tetragonal Ir-Pt-Ni-Al compound IrPtNi2Al4 (No. 107); MACE-MPA-0 (machine-learned potential) (remark: without LO-TO splitting); highest optical phonon frequency at Γ: 329 cm-1
monoclinic tantalum niobium vanadium oxide Ta2NbVO10 (No. 8); PET-OMat-S (machine-learned potential) (remark: without LO-TO splitting); highest optical phonon frequency at Γ: 961 cm-1
Ir2PtNi (P4/mmm); MACE-MPA-0 (machine-learned potential) (remark: without LO-TO splitting); highest optical phonon frequency at Γ: 227 cm-1
Ga2O3 (Pbca); r2SCAN (remark: without LO-TO splitting); highest optical phonon frequency at Γ: 718 cm-1 [lab value: Ga2O3 (beta, monoclinic, C2/m): highest zone-centre phonon = 767.3 cm⁻¹ (293 K, polarized micro-Raman)]